DFT results

HSE06 without dispersion (on r2SCAN+rVV10's structures) gives CoGa$_{2}$Se$_{4}$ (#164) (scheme: MBD-FI, parts: layers) an exfoliation energy E$_{exf}$ at the HSE06 level with no vdW term of -3.0 meV Å⁻². DFT-r2SCAN predicts that In$_{2}$Te (#164) has a net magnetic moment μ of 0.00 μB per atom. r2SCAN+rVV10 predicts that a (001) slab of CaPb$_{7}$Ti$_{12}$O$_{32}$ (#8) has a γ$_{surf}$ of 0.30 J/m². DFT-r2SCAN gives Hf$_{3}$NbMn$_{8}$ (#156) an elongation of the equilibrium crystal shape of 1.12, an ECS flatness of 1, a Wulff area ratio A$_{hkl}$/A$_{total}$ for the dominant form of 42 %, an area-weighted mean surface energy from the Wulff construction of 2.201 J/m², an E$_{form}$ (5 nm NP) of 0.107 eV/atom and a sphericity of the equilibrium crystal shape of 0.97. RPBE gives a (111) slab of CeIn$_{3}$ (#221) a RPBE molecular adsorption energy of H$_{2}$ of -0.09 eV. DFT-HSE06 gives SrCa7Ti8O24 (I-4m2) a calculated band-gap energy of 3.80 eV. DFT-r2SCAN gives hexagonal HoFe3Ge2 (holmium iron germanide) (#194) a modulus of rigidity of 58 GPa and a Young's modulus of 150 GPa. DFT-r2SCAN predicts that LaRh$_{5}$Si$_{2}$ (#71) has a mean atomic volume of 16.1 Å3/atom. r2SCAN+D4 gives Nd$_{2}$BC (#12) a modulus of rigidity of 26 GPa and a Young's modulus of 66 GPa. r2SCAN+rVV10 gives Sr2Mg5Ag5 (Pmmm) an enthalpy of formation of -0.18 eV/atom. DFT-r2SCAN gives Sc$_{6}$N$_{5}$ (#12) a net magnetic moment μ of 0.00 μB per atom. DFT-r2SCAN gives a (11$\bar{1}$) slab of Ni$_{4}$Au$_{2}$Si$_{7}$ (#12) (spin-unpolarized) a γ$_{surf}$ of 1.46 J/m². DFT-r2SCAN predicts that Nb4O5 (P42/nmc) has a calculated direct band gap of 0.39 eV and a calculated band gap including spin-orbit coupling of 0.30 eV. DFT-r2SCAN predicts that EuNiN (#62) has a mean atomic volume of 15.8 Å3/atom. the study of adsorption in HSE06 (starting from r2SCAN+rVV10's structures) gives a (001) slab of Ag$_{2}$HgGeTeSe$_{3}$ (#8) an O adsorption energy (HSE06) of 1.79 eV. DFT-PBEsol predicts that CoAl5 (I4/mcm) has a modulus of rigidity of 51 GPa and a Young's modulus of 132 GPa. DFT-r2SCAN gives monoclinic BaInF5 (barium indium fluoride) (#14) a net magnetic moment μ of 0.00 μB per atom. an estimate of Ce³⁺'s light (PBEsol ΔSCF and a learned potential's force constants, scaled to measurement) predicts that Lu$_{4}$Hf$_{3}$O$_{12}$ (#2) (site: Lu3) has a predicted energy of the 5d–4f luminescence of Ce³⁺ of 2.61 eV. revTPSS gives Th6MnTl2 (P-62m) a net magnetic moment μ of 0.00 μB per atom. DFT-HSE06 predicts that double perovskite Ca$_{2}$InTaO$_{6}$ has a calculated band-gap energy of 5.66 eV. DFT-r2SCAN gives Y$_{3}$MnAu$_{5}$ (#148) an incompressibility of 99 GPa. r2SCAN+rVV10 predicts that Sc$_{2}$Fe$_{3}$Ru (#194) has an enthalpy of formation of -0.25 eV/atom. DFT-r2SCAN gives a (001) slab of AgBi$_{4}$Cu$_{3}$W$_{8}$O$_{32}$ (#2) a γ$_{surf}$ of 0.56 J/m². G0W0@r2SCAN gives KAlTe$_{2}$ (#140) (start: r²SCAN) a min. E$_{g}$^dir (G0W0, r2SCAN start) of 3.17 eV and an E$_{g}$,dir − E$_{g}$ (G0W0 on r2SCAN) of 0.13 eV.